DFT results

Experiment gives Pt (Fm-3m) a volume of 15.08 Å³/atom (diffraction). r2SCAN meta-GGA gives Pt in Fm-3m a volume of 15.3 Å³/atom.

DFT (PBEsol) gives Si substituting for Ga in a sheet of InGaSe2 (1 in 9) a lattice constant a of 3.883 Å, a height between the outermost atoms of 5.127 Å, a mean distance from the doped site to its 4 nearest neighbours of 2.435 Å and a change in area per atom of 0.941 %.

In the lab, Fe0.6Ni0.4 (alloy, Fm-3m) shows a saturation moment per atom of 1.8 μB (experimental value quoted from Swartzendruber et al.). DFT-LDA gives Fe3Ni2 in R-3m a net magnetic moment of 1.86 μB/atom.

DFT (PBEsol) gives Se substituting for Br in Cs3Rb3Cl3IBr2 in Cmm2 (1 in 6) a net spin moment of the cell of 1 μB.